{"formula": "BeZnSi2P4", "sg": "C2", "xc": "DFT-r2SCAN", "magnetic moment [μB/atom]": 0.0}
{"formula": "orthorhombic potassium silver sulfide KAgS", "sg": "#62", "xc": "DFT-r2SCAN", "remark": "another defect is cheaper", "lowest antisite pair formation energy [eV]": 1.29}
{"formula": "tetragonal intermetallic Zr₄FeCo", "sg": "#97", "xc": "DFT-r2SCAN", "volume per atom [Å³/atom]": 19}
{"formula": "hexagonal CsCd(NO₃)Cl₂", "sg": "#194", "xc": "r²SCAN+rVV10", "volume per atom [Å³/atom]": 23}
{"formula": "orthorhombic In₃PS₃", "sg": "#31", "xc": "DD-RSH-CAM with spin-orbit coupling", "calculated excess of the smallest direct bandgap over the fundamental bandgap at the DD-RSH-CAM level [eV]": 0.00}
{"formula": "Cu2Sb-type MnAlGe(111) surface", "xc": "DFT-r2SCAN", "workfunction [eV]": 4.5}
{"formula": "rhombohedral magnesium zirconium oxide MgZrO₃", "sg": "#161", "case": "face: (0 1 2)", "xc": "r²SCAN+rVV10, with faces that a learned potential relaxed and DFT didn't", "5 nm particle formation energy from slabs optimized with a machine learning potential rather than DFT [eV per atom]": -3.263}
{"formula": "monoclinic titanium vanadium oxide Ti₂VO₅", "sg": "#15", "case": "ion: Cu, by: interstitial, directions: 1", "xc": "a learned potential (on structures that it relaxed and DFT didn't)", "copper interstitial migration energy along the most favorable pathway (machine-learning potential) [eV]": 0.668}
{"formula": "monoclinic lithium tantalum oxide Li₃TaO₄", "sg": "#13", "xc": "DFT-HSE06", "calculated smallest direct band-gap energy Eg,dir [eV]": 6.18, "experimental value": "Li3TaO4 (alloy, Fm-3m): smallest direct gap 4.95 eV (diffuse reflectance)"}
{"formula": "tetragonal intermetallic Tm₅Ni₂Bi", "sg": "#140", "xc": "DFT-r2SCAN", "volume per atom [Å³/atom]": 24}
{"formula": "cubic zinc vanadium oxide ZnV₂O₄", "sg": "#227", "xc": "DFT-r2SCAN", "B0 [GPa]": 197}
{"formula": "Sr4Zr4O11", "sg": "Pm", "xc": "r²SCANh", "formation energy from the elements [eV per atom]": -3.4}
{"formula": "orthorhombic titanium niobium carbide TiNb₃C₄", "sg": "#65", "xc": "DFT-r2SCAN", "E_surf for the lowest-energy termination of the most easily formed face in the C-rich limit [J m-2]": 1.50, "Φ (lowest-energy face, lowest-energy termination, C-rich limit) [eV]": 3.57}
{"formula": "trigonal Mg₂Ga₂Se₄S", "sg": "#164", "xc": "HSE06+D3", "volume per atom [Å³/atom]": 22}
{"formula": "CaAg8Zn15Ga8S32", "sg": "I-4", "xc": "r²SCANh", "calculated energy gap including spin-orbit interaction [eV]": 2.71, "D_calc [g/cm^3]": 4.32, "energy above the convex hull of competing phases [meV/atom]": 23}
{"formula": "tetragonal La₂CdO₂Se₂", "sg": "#137", "xc": "r²SCAN+rVV10", "magnetic moment [μB/atom]": 0.0}